First-principles data

InSb₃O₆ [P2₁] was studied in r2SCAN+rVV10, where its calculated band gap equals 2.0 eV.

garnet-type Lu₃Li₃Te₂O₁₂ was studied in HSE, where its calculated band gap equals 5.4 eV.

Within HSE, pseudobrookite-type TiAl₂O₅ is found to have a calculated band gap of 4.8 eV.

Within HSE, the hafnium titanium oxide HfTi₂O₆ [P2₁/c] is found to have a calculated band gap of 4.1 eV.

In experiments on InSb (F-43m), the band gap is 0.17 eV (sphalerite, 300 K, direct). Within HSE, InSb-I (remark: without spin-orbit coupling) is found to have a calculated band gap of 0.3 eV.

the beryllium molybdenum oxide BeMoO₄ [F4̄3m] was studied in HSE, where its calculated band gap equals 5.6 eV.

Within HSE, the mercury beryllium selenide HgBeSe₂ [I4̄2d] is found to have a calculated band gap of 1.9 eV.

Nb₅Ba₃O₁₄N [P1] was studied in r2SCANh, where its calculated band gap equals 2.3 eV.

Within HSEsol, AgGeSbSe₃ [Cc] is found to have a calculated band gap of 1.0 eV.

Measurements on SiO2 (phase not stated) find a band gap of 9.0 eV (indirect). SiO2 [P-421m] was studied in HSE, where its calculated band gap equals 7.3 eV.

the gold niobium telluride Au₃NbTe₄ [P2/m] was studied in HSE, where its calculated band gap equals 0.0 eV.

Sn₄As₃Se [I4/mmm] was studied in r²SCAN, where its calculated band gap equals 0.0 eV.

In experiments on V2O5 (Pmmn), the band gap is 2.2 eV (indirect). Within HSE, the vanadium oxide V₂O₅ [P4] is found to have a calculated band gap of 2.7 eV.

Within TASK, AgHgZnInSeS3 [P2221] is found to have a calculated band gap of 1.3 eV.

Hg₂SiSe₄ [I4₁/a] was studied in r2SCAN+rVV10, where its calculated band gap equals 1.9 eV.

CsCN₃ [P1̄] was studied in HSE, where its calculated band gap equals 5.0 eV.

Within HSE, ordered K₀.₅Na₀.₅SbSe₂ [P2/c] is found to have a calculated band gap of 1.4 eV.

Within r2SCAN+rVV10, NbTeCl₃OF₄ [Cm] is found to have a calculated band gap of 3.9 eV.

ordered W₀.₅Mo₀.₅N₂ [P6̄m2] was studied in HSE, where its calculated band gap equals 1.5 eV.

ordered Nb₃In₀.₅Ga₀.₅ [Pm3̄] was studied in r²SCAN, where its calculated band gap equals 0.0 eV.

Within r2SCANh, Ga4GeTe4 [Cc] is found to have a calculated band gap of 1.6 eV.

Experimentally, Sr3SbN (Pm-3m) has a band gap of 1.15 eV (powder, diffuse reflectance). antiperovskite Sr₃SbN was studied in HSE, where its calculated band gap equals 0.9 eV.

In4SeS3 [R3m] was studied in HSE, where its calculated band gap equals 1.5 eV.

As measured, RbH (Fm-3m) has an optical gap of 4.91 eV (at an unstated temperature, by optical transmission). Within DD-r2SCANH with spin-orbit coupling, rock-salt RbH is found to have a calculated band gap of 5.6 eV.